Benchmark for C6H9AsO6 (R3c)

Volume
- calculated, r2SCAN+rVV10: 9.98 Å³/atom
- calculated, r²SCAN: 10.83 Å³/atom
- experiment: 11.02 Å³/atom (diffraction)